Simulation summary

| crystal | space group | system | theory | remark | result | experiment |
|---|---|---|---|---|---|---|
| tarapacaite (K₂CrO₄) | - | - | vdW-DF3-opt2 | - | computed direct gap Eg^dir 2.94 eV | - |
| MgAl₂O₄ spinel | - | - | optB88-vdW | - | E_f -3.29 eV atom⁻¹ | formation enthalpy = -2299.1 kJ/mol (298.15 K, oxide melt solution calorimetry) |
| rhombohedral Sb | - | - | vdW-DF2, Reuss's bound, as under hydrostatic pressure | - | incompressibility 15 GPa | bulk modulus = 38.3 GPa (298 K) |
| brannerite-type MgV₂O₆ | C2/m | - | HSE | it relaxed far from the starting structure | volume per atom 13.2 Å^3/atom | volume = 11.28 Å³/atom (diffraction) |
| cubic SrTiO₃ | Pm-3m | - | revPBE | - | clamped-ion dielectric permittivity ε(∞) 6.29 | electronic permittivity = 6.1 (from refractive index squared) |
| SeO2 | P42/mbc | - | PET-MAD (a learned potential that was trained on r2SCAN), at its own relaxed structure and not DFT's | - | E_f -0.70 eV atom⁻¹ | formation enthalpy = -225.4 kJ/mol (tetragonal, 298.15 K) |
| Co₂SiO₄ | Pnma | - | BEEF-vdW | - | volume per atom 10.9 Å^3/atom | volume = 10.51 Å³/atom (55 K, diffraction) |
| pyrophanite (MnTiO₃) | - | - | SCAN | - | spin moment per Mn atom 4.04 μ_B | ordered moment = 4.55 μB (powder, for Mn, 4.2 K, neutron diffraction) |
| Ni3Sn-type LaAl3 | P63/mmc | - | HSE06+D3 | - | unit cell dimension a 6.490 angstrom; c lattice constant 4.611 angstrom | a = 6.667, c = 4.616 Å (Ni3Sn type, X-ray powder diffraction) |
| HoPt3 | Pm-3m | - | r2SCANh | - | E_f -1.18 eV atom⁻¹ | - |
| alpha-Mg3Bi2 | P-3m1 | - | LAK | - | E_f -0.13 eV atom⁻¹ | formation enthalpy = -36.5 kcal/mol |
| KEuSiS4 | P21 | - | HSE06+D3 | - | E_f -1.47 eV atom⁻¹ | - |
| monoclinic CsH₂PO₄ | P2₁/m | - | r²SCAN | - | atomisation energy per atom 4.46 eV atom⁻¹ | - |
| Li2SiO3 | Cmc21 | on the r2SCAN structure | G₀W₀@HSE06 | - | computed energy gap 9.44 eV | - |
| Re₂C | P6₃/mmc | - | revPBE | - | effective isotropic shear modulus μ 261 GPa; isotropic modulus of elasticity E 641 GPa; isotropic Poisson ratio ν 0.228; elastic constant C11 711 GPa; elastic constant C12 216 GPa; elastic constant C13 195 GPa | - |
| HgTe | F-43m | - | LAK | - | computed energy gap 0.00 eV | band gap = 0.0 eV (300 K) |
| Ti₂AlC MAX phase | - | - | optB88-vdW | - | elastic constant C33 270 GPa; elastic constant C44 108 GPa; elastic constant C66 119 GPa | - |
| EuMg₂Sb₂ | P-3m1 | - | revPBE | - | magnetization M 1.40 Bohr magnetons per atom | saturation moment per atom = 1.4 μB (trigonal CaAl2Si2-type, single crystal, in a saturating field, 1.8 K, isothermal magnetization up to 5.5 T) |
| RbCoF₃ | Pm-3m | - | r2SCAN+U | the highest polar mode's | long-wavelength transverse optical (TO) phonon frequency 391 cm-1 | - |
| NaYbS₂ | R-3m | - | RPBE | - | volume per atom 23.6 Å^3/atom | volume = 22.07 Å³/atom (diffraction) |
| Cs₅P₅Se₁₂ | P-4 | - | rVV10 | - | volume per atom 33.2 Å^3/atom | volume = 33.46 Å³/atom (292 K, diffraction) |
| RbSn₂Br₅ | I4/mcm | - | GGA-PBEsol | - | unit cell dimension a 8.227 angstrom; c lattice constant 14.868 angstrom | a = 8.433, c = 14.735 Å (tetragonal, (NH4)Pb2Br5 type, 295 K, neutron powder diffraction) |
| NaH | Fm-3m | - | HSEsol | - | computed energy gap 4.72 eV | - |
| fcc Pt | - | - | BLYP | - | unit cell dimension a 4.052 angstrom | a = 3.92 Å (fcc) |